Formula, Space group, Functional, Volume [Å³/atom], experimental value
C13H17NO3SSe2, P-1, r2SCAN+rVV10, 9.8, -
K2LaPaTe4, P2/m, r2SCAN+rVV10, 37.1, -
Cd2CsCl5, Cmcm, r2SCAN+rVV10, 27.5, -
CePbSr4O8, P2/m, DFT-r2SCAN, 16.0, -
K2U2TiTe6, C2/m, r2SCAN+rVV10, 36.2, -
NpBa2Tl3S6, C2/m, r2SCAN+rVV10, 29.6, -
IrFe4Ti, F-43m, DFT-r2SCAN, 12.8, -
HgPbK2Br6, R3, r2SCAN+rVV10, 34.7, -
TcH6F12, R-3, r2SCAN+rVV10, 10.7, -
CaAu3Sn3, P21/m, DFT-r2SCAN, 23.7, -
VPdSe5, Cmcm, r2SCAN+rVV10, 21.2, -
Mo2Pr2C3, P21/c, DFT-r2SCAN, 16.1, volume 15.66 Å³/atom (diffraction)